Slack's formula on r2SCAN's elastic constants predicts that Tl₂Ba₂Mg₁₁Sb₂F₃₄ (P1̄) has a lattice thermal conductivity at 300 K from the Slack model of 1.4 W m⁻¹ K⁻¹. Boltzmann equation in PET-MAD, on a structure that the potential relaxed and DFT didn't predicts that Zn₃AsP (P4₂/nmc) (temperature: 300) has a mean relative phonon linewidth at 300 K (BTE, machine-learning potential) of 9.26 %. DD-RSH-CAM with spin-orbit coupling gives Cs₂Te₂S (Pnma) a calculated band-gap energy of 2.20 eV. r2SCAN+rVV10 predicts that the (010) Ag₃SnGe₃SiP₆ surface (Cm) (remark: may be polar) has a γ_surf of 1.03 J m-2. DFT (r2SCAN) predicts that the (001) ScMn₂Co₄Ga surface (P4/mmm) has a γ_surf of 1.92 J m-2. r2SCAN+rVV10 predicts that honeycomb lithium iridate has an elastic shear modulus of 70 GPa and an elastic modulus (E) of 180 GPa. DFT (r2SCAN) gives ZnSnN2 (Pmc21) a r2SCAN-BTE phonon thermal conductivity at 300 K, maximised over all directions of 61.94 W m⁻¹ K⁻¹ and a relative increase in r²SCAN κ_lat at T = 300 K on removing phonon-isotope scattering of 17.7 %. r2SCAN+D4 gives Ti₂CH₂ (P3̄m1) a calculated band-gap energy of 0.00 eV. r2SCANh gives sulvanite Cu3NbTe4 (P-43m) a volume of 26.6 Å^3/atom. r2SCAN+rVV10 gives Cu₃Cd₆In₃Sn₂S₁₄ (P1) a net magnetization of 0.00 μ_B/atom. DFT (r2SCAN) gives MgCo2O4 (Cmcm) a mass density of 5.74 g/cm3, an energy relative to the most stable decomposition products of 131 meV atom⁻¹ and an energy of cohesion of 4.92 eV/atom. DFT (r2SCAN) predicts that LuCu₆Ta₇O₂₂ (R3̄) has a net magnetization of 0.00 μ_B/atom. DFT (r2SCAN) gives manganese germanium nitride (MnGeN₂) (Pna2₁) a B0 of 167 GPa. DFT (r2SCAN) gives PrRu4B4 (P42/n) a formation energy of -0.52 eV/atom. r2SCAN+DMFT at 600 K with no U on the anions predicts that Ta₂VO₆ (P4₂/mnm) (double counting: following, bands: r2scan, kelvin: 600, wavelength: 633) has a PM-state gap in the DMFT optical-response calculation of 1.9 eV, a 633 nm optical reflectivity within DMFT of 18 %, an absorption coefficient at a wavelength of 633 nm from dynamical mean-field theory of 0.5 per μm, an optical absorption edge of the insulator at α = 5 μm⁻¹ from dynamical mean-field theory of 2.3 eV and a fraction of incident solar energy absorbed by the 200 nm insulating layer in DMFT of 24 %. strained cells' stresses (r2SCAN+rVV10) predicts that Sc₂OSe₂ (C2/m) (temperature: 300, carriers: electrons, doping: 19) has a longitudinal modulus M passed to AMSET of 147 GPa. DFT (r2SCAN) predicts that Mg8Ti4C2O9N (P-3m1) has a mass density of 4.14 g/cm3, an energy relative to the most stable decomposition products of 11 meV atom⁻¹, an energy of cohesion of 5.81 eV/atom and a DOS at the Fermi level of 0.15 per eV per atom. r2SCAN+U+rVV10 predicts that a (100) slab of Cu(CO)(PF₆) (P2₁3) has a γ_surf of 0.10 J m-2. a thermal average over PBEsol's bands (fitted to HSE06's, with spin-orbit coupling) predicts that chalcopyrite copper gallium telluride (carriers: holes) has a valence-band conductivity effective mass based on HSE06 bands of 0.401 m₀. r2SCAN, of the electrons alone, at long wavelengths gives CaZn₂Si₄As₆ (P3) an optical anisotropy Δn of 0.515 and a refractive index of 3.379. DFT (r2SCAN) gives CoFeN2 (P-4m2) a mass density of 5.78 g/cm3, an energy relative to the most stable decomposition products of 134 meV atom⁻¹, an energy of cohesion of 4.73 eV/atom and a DOS at the Fermi level of 0.51 per eV per atom. AMSET without the carriers' screening of phonons (r2SCAN's bands fitted to HSE06's, with spin-orbit coupling) gives MgGe₃Te₄ (Cm) (temperature: 600, bands: hse06, carriers: holes, doping: 19) a relative contribution of polar optical phonons to hole scattering in the pure crystal at 600 K of 84 %, a hole POP scattering rate at 600 K (undoped crystal) of 45.8 per ps and a Seebeck coefficient calculated with AMSET at 600 K and a hole concentration of 10¹⁹ cm⁻³ of 234 μV/K. As measured, BaF2 (Fm-3m) has a bulk modulus of 58.1 GPa (298 K, ultrasonic pulse superposition). r2SCAN, Reuss's bound at 300 K gives frankdicksonite (barium fluoride) a BR (300 K, r2SCAN) of 56.6 GPa. DD-r2SCANH with spin-orbit coupling gives LiBeSb (F4̄3m) a calculated band-gap energy of 1.40 eV.